DFT results

We ran hybrid DFT (HSE06) on ZnCaSi2N4 [I-4] and found that its theoretical VBM–CBM gap is 4.0 eV.
In the lab, KLaS2 (R-3m) shows a band gap of 3.82 eV (doped, band edge in photoluminescence excitation). When potassium lanthanum sulfide (KLaS2) [R-3m] is calculated with hybrid DFT (HSE06), the theoretical VBM–CBM gap is 3.5 eV.
We ran DFT-PBEsol on TaNb2WO6 [R3] and found that its density of states N(E) averaged over approximately E_F ± 0.4 eV is 0.579 states/eV per atom and its highest Γ-point phonon frequency of the simulation cell is 604.8 cm^-1.
We ran DFT (r2SCAN) on In2B3Sb5 [R3m] and found that its enthalpy of formation is 0.4 eV atom⁻¹.
We ran DFT (r2SCAN) on the Ti-Ta-Nb-Cu compound Ti2TaNbCu8 [C2/m] (+1% (010) biaxial strain) and found that its longest Ta–neighbour distance in the first coordination sphere is 2.777 Å and its lattice strain Δd/d_0 of the (010) planes is -0.580 %.
When CaCuB [P-6m2] is calculated with DFT-PBEsol, the density of states N(E) averaged over approximately E_F ± 0.2 eV is 0.719 states/eV per atom, the intraband plasma frequency ω_p (isotropic average) is 6.262 eV, the basal-plane Drude plasma energy ħω_p is 7.332 eV, the ω_p ∥ c is 3.184 eV, the direction-averaged ρλ is 8.083 10⁻¹⁶ Ω m² and the product of resistivity and electron mean free path in the ab plane is 6.424 10⁻¹⁶ Ω m².
When the Ta-Al compound TaAl2 [Cmmm] is calculated with PET-OMat-S (machine-learned potential) (remark: without LO-TO splitting), the highest Γ-point phonon frequency is 335 cm^-1.
When V2S3Se [Pm] is calculated with r2SCAN+rVV10+SOC, the magnetic moment is 0.3 Bohr magnetons per atom.